DFT results

PBE+D3(BJ) gives TiSSe (space group P-3m1) a cell volume per atom of 19.2 A^3/atom.
GGA-PBEsol gives Zr2LaKO6 (space group P4/mmm) a cell volume per atom of 13.9 A^3/atom.
CHGNet 0.3.0 (machine-learned potential) predicts that Mn3Fe3SnGe (space group P-6m2) has a cell volume per atom of 12.8 A^3/atom.
PET-MAD-S 1.6 (machine-learned potential) gives W2CdMgO6 (space group R3) a cell volume per atom of 11.3 A^3/atom.
MACE-MPA-0 (machine-learned potential) predicts that RhIr3O8 (space group Cmmm) (+1% biaxial strain in the (001) plane) has a cell volume per atom of 11.2 A^3/atom.
GGA-PBEsol predicts that AlGaIn2N4 (space group Pc) (+1.6% biaxial strain in the (001) plane) has a cell volume per atom of 13.3 A^3/atom.
LDA gives BiBa6Na2AsO12 (space group R-3) a cell volume per atom of 15.9 A^3/atom.
PET-OMAD-S+D3(BJ) (machine-learned potential) predicts that MgCaNH (space group I41md) (+0.75% biaxial strain in the (100) plane) has a cell volume per atom of 12.7 A^3/atom.
PET-MAD-S 1.6 (machine-learned potential) predicts that In2Ag (space group I4/mmm) has a cell volume per atom of 22.1 A^3/atom. As measured, In2Ag (I4/mcm) has a volume of 22.17 Å³/atom (diffraction).
LDA gives bronze-phase TiO2 (+2.4% biaxial strain in the (001) plane) a cell volume per atom of 11.9 A^3/atom. When unstrained TiO2 (P42/mnm) is measured, the volume is 10.38 Å³/atom (diffraction).
GGA-PBE predicts that PtCoW2P2 (space group Pmn21) (-0.5% biaxial strain in the (001) plane) has a cell volume per atom of 13.5 A^3/atom.
GFN1-xTB (tight binding) predicts that Si2CGe (space group Pmn21) (-0.75% biaxial strain in the (001) plane) has a cell volume per atom of 16.0 A^3/atom.